Simulation summary

In experiments on BaNb2O6 (C2221), the band gap is 3.77 eV (powder, diffuse reflectance). Calculations on BaNb2O6 in Pmma with HSE06 yield a computed E_g^dir of 3.878 eV and a median ħω of optical transitions of 8.193 eV.
With r²SCAN+D3(BJ), we obtain for Rb₂NaNF₆ in #225 a softest optical mode frequency at q = 0 (negative if unstable) of -86.04 cm-1, a relative permittivity ε_r (electronic contribution, averaged over directions) of 2.699, a polarization-averaged long-wavelength refractive index of 1.643 and a birefringence (n_e − n_o) of 0.000.
With HSE06+D3(BJ), we obtain for C10H8Cl2AgI2N2 in P-1 (remark: doubtful: a missing or small moment may come from starting with too little spin, or none) a computed VBM–CBM gap of 0.00 eV.
Calculations on Bi3InTe6 in R3m with r²SCAN+rVV10 yield a computed E_g^dir of 0.767 eV.
With HSEsol, we obtain for gold trichloride (AuCl₃) in #14 (-1.5% uniaxial strain along [100], other dimensions held) a computed VBM–CBM gap of 2.50 eV.
Calculations on HfZrTaSe₆ in #146 with HSE06+D3(BJ) (remark: doubtful: it includes the strain energy of another functional's geometry) yield a formation energy of -1.28 eV/atom.
Calculations on In₄AgAl₃ in #123 with r2SCAN yield an average DOS within approximately ±0.2 eV of the Fermi level of 0.368 states/eV per atom.
Calculations on Ba₅Bi₂OTe in #123 with MACE-MPA-0 (machine-learned potential) yield a Hill shear modulus of 16.53 GPa, a VRH-averaged elastic modulus E of 41.84 GPa, an elastic constant C11 of 56.11 GPa, an elastic constant C12 of 18.84 GPa, an elastic constant C13 of 15.51 GPa and an elastic constant C33 of 55.85 GPa.
With M06-SX, we obtain for ordered W₀.₂₅Mo₀.₇₅Se₂ in #187 (-2% biaxial strain in the (0001) plane) a computed VBM–CBM gap of 1.63 eV.
Calculations on GaGeBi₂ in #225 with HSE06 yield a formation energy of 0.30 eV/atom.
With rSCAN, we obtain for SnZrO₃ in #99 (-0.5% uniaxial strain along [110]) a m_h* (harmonic average over directions) of 0.536 m_e.
Calculations on Sr3Au2Fe2O5Se2 in I4/mmm with PBEsol yield an average DOS within approximately ±0.4 eV of the Fermi level of 0.312 states/eV per atom, a spin polarisation near the Fermi level of -27.26 % and a largest on-site spin moment of 2.945 Bohr magnetons.
With HSE06, we obtain for chalcopyrite CuBSe₂ in #122 a strong-absorption onset (α = 10 μm⁻¹) of 3.651 eV, a power reflection coefficient at 589 nm of 23.07 %, a refractive index at 589 nm of 2.848, an Im(ñ) at 589 nm of 0.000, a refractive index at 193 nm of 2.104 and an Im(ñ) at 193 nm of 1.838.
Calculations on ScPTe in #129 (on the lattice of ScAsTe) with PBEsol yield an average DOS within approximately ±0.2 eV of the Fermi level of 0.396 states/eV per atom.
With TM, we obtain for IrPtGe₂Si₂ in #166 an average DOS within approximately ±0.2 eV of the Fermi level of 0.212 states/eV per atom.
Calculations on TiMoSe₂Te₂ in #156 (+0.8% biaxial strain in the (0001) plane) with rev-vdW-DF2 (remark: doubtful: the average over energy may be far from the value at the Fermi level itself, and can even change the other way) yield an average DOS within approximately ±0.2 eV of the Fermi level of 0.361 states/eV per atom.